{"compound": "In2GaAlP2As2", "space_group": "Pm", "system": "+1.2% biaxial strain in the (010) plane", "method": "DFT (PBE)", "volume per atom [Å3/atom]": 25.3}
{"compound": "SnGe", "space_group": "I-4m2", "system": "+1% uniaxial strain along [110]", "method": "DFT-LDA", "volume per atom [Å3/atom]": 22.7}
{"compound": "rock-salt indium(III) nitride", "space_group": "Fm-3m, no. 225", "method": "SevenNet-0 (machine-learned potential)", "volume per atom [Å3/atom]": 13.1, "observed": "InN (P63mc): volume 15.39 Å³/atom (diffraction)"}
{"compound": "Y2PCl3", "space_group": "P4/mmm, no. 123", "system": "-1.5% (100) biaxial strain", "method": "DFT (PBEsol)", "volume per atom [Å3/atom]": 25.4}
{"compound": "intermetallic Pb11Bi", "space_group": "Pmm2, no. 25", "system": "uniaxial strain ∥ [001]: -0.8%", "method": "PET-MAD-S 1.6 (machine-learned potential)", "volume per atom [Å3/atom]": 31.4}
{"compound": "SrBi2TiO6", "space_group": "P4/mmm", "method": "r2SCAN meta-GGA", "volume per atom [Å3/atom]": 15.8}
{"compound": "TlPbI2Br", "space_group": "P4/mmm", "system": "at 6 GPa", "method": "DFT (PBE)", "volume per atom [Å3/atom]": 38.6}
{"compound": "intermetallic NiFe", "space_group": "R-3m, no. 166", "method": "EAM (force field)", "volume per atom [Å3/atom]": 11.2, "observed": "NiFe (P4/mmm): volume 11.49 Å³/atom (diffraction)"}